Q: What does GGA-PBEsol give for ordered SnS1.5Te0.25Se0.25 (R3m)?
A: The V/N is 24.7 Å³/atom.

Task: estimate the PET-OMat-S (machine-learned potential) result for ordered In0.5Ga0.5P0.25Sb0.75 (Pmm2).
Answer: V/N 30.6 Å³/atom

Task: estimate the r2SCAN+D3(BJ) result for BiSb3Se2Te4 (Cm).
Answer: V/N 31.4 Å³/atom

Q: What does GGA-PBE give for Ni2O3 (R-3c)?
A: The V/N is 9.1 Å³/atom.

Q: What does DFT-LDA give for PdS5SeTa2 (Cm)?
A: The V/N is 18.5 Å³/atom.

Task: estimate the PET-OMAD-S (machine-learned potential) result for AsIn6P5 (R3).
Answer: V/N 25.9 Å³/atom

Task: estimate the GGA-PBE result for O3Te (Pnma).
Answer: V/N 12.4 Å³/atom
As measured, O3Te (R-3c) has a volume of 11.35 Å³/atom (diffraction).

Task: estimate the PET-MAD-S 1.6 (machine-learned potential) result for AlAs6Ga3In2 (P31m).
Answer: V/N 24.7 Å³/atom

Task: estimate the GGA-PBE result for AlLi2Pd (F-43m).
Answer: V/N 14.2 Å³/atom
Experiment gives it a volume of 13.72 Å³/atom (diffraction).

Q: What does GGA-PBEsol give for rhombohedral CdO3Sn?
A: The V/N is 13.1 Å³/atom.

Q: What does rVV10 give for BiGeSbTe4 (R3m)?
A: The V/N is 33.5 Å³/atom.

Task: estimate the PET-MAD-S 1.6 (machine-learned potential) result for GaTe (I4/mcm).
Answer: V/N 29.0 Å³/atom
As measured, GaTe (C2/m) has a volume of 29.94 Å³/atom (diffraction).

Q: What does SevenNet-0 (machine-learned potential) give for ordered Sn0.25Si0.5Ge0.25O2 (P-1)?
A: The V/N is 9.5 Å³/atom.

Task: estimate the r²SCAN result for SnTe4W (Imma).
Answer: V/N 32.6 Å³/atom

Task: estimate the r²SCAN result for demicheleite-(I) (BiSI) (Pnma).
Answer: V/N 32.8 Å³/atom
Experiment gives it a volume of 29.62 Å³/atom (diffraction).

Q: What does optB88-vdW give for SeZn (Fm-3m)?
A: The V/N is 19.7 Å³/atom.
When SeZn (F-43m) is measured, the volume is 22.76 Å³/atom (diffraction).

Task: estimate the MACE-MPA-0 (machine-learned potential) result for Pd3Pt2 (Immm).
Answer: V/N 15.4 Å³/atom

Q: What does MACE-MPA-0 (machine-learned potential) give for AgCuNa6O4 (R-3)?
A: The V/N is 15.8 Å³/atom.

Q: What does GGA-PBE give for 2H-Si0.5Ge0.5?
A: The V/N is 22.1 Å³/atom.

Q: What does GGA-PBEsol give for CdNiTi (P-62m)?
A: The V/N is 14.9 Å³/atom.

Q: What does GGA-PBE give for TaNb3C4 (Pm-3m)?
A: The V/N is 11.3 Å³/atom.

Task: estimate the GGA-PBE result for Ta2NbCN2 (P3m1).
Answer: V/N 11.1 Å³/atom

Task: estimate the SevenNet-l3i5 (machine-learned potential) result for ordered Ga0.75Al0.25N (C2/m).
Answer: V/N 9.4 Å³/atom

Q: What does AM05 give for B2 CuY?
A: The V/N is 19.9 Å³/atom.